Computed values

## Zr₂Ag [I4/mmm, no. 139]
BLYP results
heat of formation: -0.13 eV per atom

## pseudobrookite magnesium dititanate
revPBE results
bulk elastic modulus: 152 GPa
experimental value: bulk modulus 158 GPa (karrooite, pseudobrookite type, disordered cations, isothermal, K' fixed at 4, high-pressure X-ray diffraction)

## dolomite (calcium magnesium carbonate)
SCAN results
heat of formation: -2.37 eV per atom
experimental value: formation enthalpy -2325.2 kJ/mol (dolomite, 298 K)

## Ba(IO3)2·H2O [C2/c]
PBE0 results
calculated minimum direct band gap: 6.15 eV

## hcp Zn [P63/mmc]
optB88-vdW results
bulk elastic modulus: 59 GPa
experimental value: bulk modulus 59.8 GPa (hcp, isothermal)

## KSb [P2₁/c, no. 14]
r2SCAN-L results
heat of formation: -0.56 eV per atom
experimental value: formation enthalpy -82.42 kJ/mol (298.15 K, National Bureau of Standards selected value)

## nantokite (copper(I) chloride)
revPBE+D3 results
heat of formation: -0.29 eV per atom
experimental value: formation enthalpy -31.4 kcal/mol (298 K)

## La₄FeSb₂Se₁₀ [Pbcm, no. 57]
PBE+D3 results
remark: D3 may have made this false
spin moment per Fe atom: 3.02 μB